Calculated properties

DFT (r2SCAN) gives ScInN2 in P4/mmm a volume of 12.1 Å³ per atom.
PET-MAD-S 1.6 (machine-learned potential) predicts that cubic LiCdF3 in Pm-3m, No. 221 has a lowest optical phonon at the zone centre (negative if imaginary) of -78.52 cm⁻¹.
WC gives tetragonal W3ReO12 in P4/mmm, No. 123 a calculated band gap of 0.00 eV.
PW91 predicts that a sheet of Nb2Se2STe (remark: doubtful) has a work function of 5.33 eV.
WC gives CsCl-type ScCd (remark: doubtful) a density of states within about 0.4 eV of the Fermi level of 0.959 states/eV per atom.
In experiments on unstrained RuSi (P213), the band gap is 0.26 eV (electrical transport). hybrid DFT (HSE06) predicts that B20 RuSi (+2% (001) biaxial strain) (remark: doubtful: the step to a band edge, which was taken from another method's bands, may not hold here) has a calculated smallest direct gap of 0.605 eV.
GFN1-xTB (tight binding) predicts that monoclinic ordered Sn0.25Ge0.125Si0.625 in Pm, No. 6 has a volume of 24.5 Å³ per atom.
MACE-MPA-0 (machine-learned potential) predicts that SnSi3O8 in P2/m has a volume of 9.1 Å³ per atom.
PBEsol+D3 predicts that trigonal S in P3_221, No. 154 (+0.75% (0001) biaxial strain) has a lowest optical phonon at the zone centre (negative if imaginary) of 27.18 cm⁻¹.
PET-MAD-S 1.6 (machine-learned potential) predicts that tetragonal Ga2AlAs3 in P-4m2, No. 115 (+4.5% (110) biaxial strain) has a volume of 23.9 Å³ per atom.
DFT (PBE) gives rhombohedral PbHgTe2 in R-3m, No. 166 a volume of 32.1 Å³ per atom.
PET-OMat-S (machine-learned potential) predicts that PdNi2 in P-3m1 (+2% uniaxial strain along [0001]) has a volume of 12.6 Å³ per atom.
DFT (PBE) predicts that trigonal ordered W0.5Mo0.5Al5 in P312, No. 149 has a formation energy of -0.20 eV per atom.
PBE+D3(BJ) predicts that rhombohedral V2Mo2O11 in R-3m, No. 166 (-1% strain applied along the [0001] axis) has a lattice constant a of 5.436 Å, a lattice constant c of 24.59 Å, a density of 3.719 g/cm³, a mean distance to the nearest neighbour of 1.773 Å, a shortest distance from V to its first shell of neighbours of 1.805 Å and a longest distance from V to its first shell of neighbours of 1.927 Å.
PET-OMat-S (machine-learned potential) predicts that trigonal TaSiC2 in P3m1, No. 156 has a lowest optical phonon at the zone centre (negative if imaginary) of 40.87 cm⁻¹.
PBE+D3(BJ) predicts that trigonal ordered SbTe0.5Se0.5 in P3m1, No. 156 (+2% (0001) biaxial strain) has a volume of 29.3 Å³ per atom.